wurtzite magnesia (P6₃mc)
functional: DFT-HSE06
calculated bandgap energy: 5.17 eV
observed: MgO (Fm-3m): band gap = 7.6 eV

Ba2Cu2BiAs (P-6m2), 1 + 1 superlattice
functional: HSE03
calculated bandgap energy: 0.00 eV

monoclinic La₂TaNbO₈ (Cm), superlattice with 1/1 periodicity
functional: r2SCANh
calculated bandgap energy: 4.30 eV

orthorhombic ordered NbSe₀.₅S₀.₅ (Pmm2), superlattice with 4/4 periodicity
functional: DFT-r2SCAN
calculated bandgap energy: 0.00 eV

tetragonal MgPbBi₂ (P4/mmm)
functional: PBEsol+D3(BJ)
calculated bandgap energy: 0.00 eV

2H-copper gallium oxide
functional: LDA+U
calculated bandgap energy: 1.24 eV
observed: CuGaO2 (phase not stated): optical gap = 3.6 eV (direct absorption edge, at F and L points)

rhombohedral Sc₂GeS (R3̄m)
functional: DFT-r2SCAN
calculated bandgap energy: 0.00 eV

tetragonal Ba₂ZrTiO₆ (P4mm), superlattice with 2/2 periodicity
functional: MS-PBEl
calculated bandgap energy: 2.10 eV
observed: Ba2ZrTiO6 (alloy, Pm-3m): band gap = 3.3 eV (diffuse reflectance)

NaCuClI (P3m1)
functional: GW (G0W0@PBEsol)
calculated bandgap energy: 2.73 eV

rhombohedral niobium disulphide (R3̄m)
functional: mBEEF
calculated bandgap energy: 0.00 eV
observed: NbS2 (P63/mmc): band gap = 0 eV (a metal, no gap)

orthorhombic TaPt₂ (Cmcm)
functional: DFT-r2SCAN
calculated bandgap energy: 0.00 eV

monoclinic Ba₂Ca₄SeTe₅ (C2/m)
functional: DFT-HSE06
calculated bandgap energy: 2.28 eV